Computed values

When Sr<sub>2</sub>CoAuC in P4/mmm, no. 123 is calculated with DFT (LDA), the average volume per atom is 20 Å^3/atom.
We ran SOGGA on AlB2-type yttrium disilicide (+0.8% uniaxial strain along [0001]) and found that its average volume per atom is 18 Å^3/atom. Experimentally, unstrained YSi2 (P6/mmm) has a volume of 17.53 Å³/atom (diffraction).
We ran mBEEF on Sc2ZrIn in P4/mmm and found that its average volume per atom is 23 Å^3/atom.
When Cd<sub>3</sub>SeTe<sub>2</sub> in I-4m2, no. 119 is calculated with Stillinger-Weber (force field), the average volume per atom is 32 Å^3/atom.
We ran DFT-HSE06 on BeCN2 in I-4m2 (at 5 GPa) and found that its average volume per atom is 9 Å^3/atom.
When NbMoS<sub>3</sub>Se in P3m1, no. 156 (-1.5% uniaxial strain along [11-20]) is calculated with r2SCAN+D3(BJ), the average volume per atom is 19 Å^3/atom.
We ran MACE-MPA-0 (machine-learned potential) on TaW<sub>2</sub>Mo<sub>2</sub>C<sub>5</sub> in P3m1, no. 156 and found that its average volume per atom is 11 Å^3/atom.
We ran mBEEF on Ba4SeTe3 in Cmmm and found that its average volume per atom is 43 Å^3/atom.
When K2CaCl4 in C2/m (+2% biaxial strain in the (010) plane) is calculated with MACE-MPA-0 (machine-learned potential), the average volume per atom is 31 Å^3/atom.
When ReB2-type ruthenium diboride is calculated with rev-vdW-DF2, the average volume per atom is 9 Å^3/atom. Measurements on RuB2 (Pmmn) find a volume of 8.97 Å³/atom (diffraction).
When 2H-WSe2 in P63/mmc (at 3 GPa) is calculated with GFN1-xTB (tight binding), the average volume per atom is 18 Å^3/atom. In the lab, WSe2 (P63/mmc) at ambient pressure shows a volume of 20.26 Å³/atom (diffraction).
When KLaTi<sub>2</sub>O<sub>6</sub> in P4/mmm, no. 123 is calculated with DFT-HSE06, the average volume per atom is 12 Å^3/atom.
When Al<sub>5</sub>P<sub>4</sub>Sb in I-4m2, no. 119 is calculated with DFT-r2SCAN, the average volume per atom is 22 Å^3/atom.
We ran r2SCAN+D4 on Cd<sub>2</sub>MgZn<sub>3</sub>S<sub>2</sub>Se<sub>4</sub> in P1, no. 1 and found that its average volume per atom is 24 Å^3/atom.
When Sn<sub>2</sub>S<sub>3</sub>Se in Ima2, no. 46 (-1% biaxial strain in the (001) plane) is calculated with DFT-PBEsol, the average volume per atom is 24 Å^3/atom.
When NbCo in Pmma, no. 51 is calculated with r2SCAN+rVV10, the average volume per atom is 14 Å^3/atom.
When ZrPb<sub>2</sub>S<sub>5</sub>Se in P3m1, no. 156 is calculated with r2SCAN+rVV10, the average volume per atom is 25 Å^3/atom.
When δ-AuSn in P6<sub>3</sub>/mmc, no. 194 (+1% uniaxial strain along [0001]) is calculated with BLYP, the average volume per atom is 26 Å^3/atom. Measurements on unstrained AuSn (P63/mmc) find a volume of 22.35 Å³/atom (diffraction).
When MgAuAl in F-43m is calculated with DFT-r2SCAN, the average volume per atom is 20 Å^3/atom.
We ran r2SCAN+rVV10 on 2H-stannic sulfide (+0.8% biaxial strain in the (10-10) plane) and found that its average volume per atom is 23 Å^3/atom.
We ran PET-OMat-S (machine-learned potential) on TiNiPd<sub>2</sub> in P4/mmm, no. 123 (at 6 GPa) and found that its average volume per atom is 14 Å^3/atom.
When RbLiTlSb in R3m, no. 160 is calculated with PET-OMat-S (machine-learned potential), the average volume per atom is 36 Å^3/atom.
When CuAl2-type iron digermanide (+1.6% biaxial strain in the (110) plane) is calculated with SevenNet-0 (machine-learned potential), the average volume per atom is 15 Å^3/atom.
When CsKMnF<sub>2</sub>Cl<sub>4</sub> in I-4m2, no. 119 is calculated with WC, the average volume per atom is 25 Å^3/atom.